Simulation summary

With MACE-MPA-0 (machine-learned potential), we obtain for Ba3Ga2Ge2 (space group Immm) ((001) biaxial strain, ε = +1.2%) a strain energy E_s of 1.830 meV atom⁻¹ and a ⟨σ_∥⟩ (tension positive) of 0.767 GPa.

With PBEsol, we obtain for Nb2NiSb (space group P2_1/m) an elastic-constant Debye temperature T_D of 292.0 K.

With SOGGA11, we obtain for Cu2GeS3 (space group Cm) (remark: doubtful: it includes the strain energy of another functional's geometry) a formation energy from the elements of -0.1 eV atom⁻¹. Measurements on Cu2GeS3 (Cc) find a formation enthalpy of -214 kJ/mol (by electromotive force measurements).

With PET-OMat-S (machine-learned potential), we obtain for Fe8Co3Pt2Ni3 (space group Amm2) an incompressibility of 167 GPa.